Calculated properties

Calculations on Rb$_2$O (rubidium monoxide) in Pnma with r2SCAN+rVV10 yield a magnetization M of 0.0 μ_B/atom.

With r2SCAN with independent particles and HSE06's gap, we obtain for BaHgO$_2$ in P6$_3$22 an independent-particle electronic dielectric constant of 3.98, an Abbe number V$_d$ of 24.9, a polarization anisotropy of the absorption onset of 0.35 eV and an optical absorption coefficient α at 589 nm of 0.00 per μm.

As measured, UIr3B2 (P6/mmm) has a volume of 13.24 Å³/atom (diffraction). Calculations on UIr$_3$B$_2$ in P6/mmm with r2SCAN yield a V/N of 14 Å³ per atom.

Calculations on K$_2$Dy$_4$Cu$_4$S$_9$ in C2/m with r2SCAN yield an ε$_s$ of 14.

Calculations on C15 LaPt2 in Fd-3m with r2SCAN yield a current spin polarisation (positive for majority spin) of 0.0 %, a smallest principal value of the plasma frequency tensor of 3.14 eV, a highest Drude plasma frequency along any direction of 3.14 eV, a resistivity–mean free path product of 25.5 10⁻¹⁶ Ω m², a ρ$_{0λ}$ along the optimal transport axis of 25.5 10⁻¹⁶ Ω m² and a ρλ figure of merit along the least favorable axis of 25.5 10⁻¹⁶ Ω m².

Calculations on Sn$_3$(BO$_3$)$_2$ in R$\bar{3}$c with r2SCAN+rVV10, averaged at 300 K yield an average hole effective mass of 3.21 m0.

With r2SCAN, we obtain for RbHClF in Cm a V/N of 25 Å³ per atom.

Calculations on KSrBi$_2$O$_6$ in I$\bar{4}$2m with r2SCAN yield a calculated bandgap energy of 0.0 eV.

With HSE06, we obtain for Bi2InPSe3 in P3m1 a calculated bandgap energy of 1.1 eV.

Calculations on Na$_3$AsS$_3$ (sodium thioarsenite) in P2$_1$3 with r2SCAN, for one domain at 0 K yield an absolute value of the piezoelectric charge constant d$_{33}$ along the c axis of 0.0 pC/N.

Calculations on Ba$_2$SnBi$_2$ in Immm with r2SCAN+rVV10 yield a fraction of incident solar radiation absorbed by a flat surface of 53 %, a −ε$_1$/ε$_2$ at 555 nm of 0.00, a reflectance R at λ = 555 nm of 49 %, a luminous transmittance in daylight (10 nm film) of 31 %, a reflectance difference between polarizations at 555 nm of 35 points and a principal plasma energy ratio ħω_p,mid/ħω_p,max of 0.64.

With PBE, we obtain for Cs$_4$PbSe$_3$ in Cm a density ρ of 4.10 g/cc, a ΔE vs. competing phases of 34 meV per atom and a crystal binding energy relative to isolated atoms of 2.63 eV per atom.